At the SCAN0 level, Cs4K2SbP in P-6m2 (-1% strain applied along the [0001] axis) shows a theoretical band-gap energy of 1.41 eV.
Experiment gives FeGa3 (P42/mnm) a = 6.253, c = 6.546 Å (1.5 K, neutron powder diffraction). At the r²SCAN level, FeGa3 in P42/mnm shows a lattice parameter along the a axis of 6.186 Å, a lattice constant c of 6.490 Å, a crystallographic density Dx of 7.089 g/cm³ and an avg. NN distance rNN of 2.352 Å.
According to MACE-MPA-0 (machine-learned potential), PtPdNi3 in Imm2 has a mean atomic volume of 13.0 Å³/atom.
According to HSE, LiMgLa2Ir2Si4 in C222 has a theoretical band-gap energy of 0.00 eV.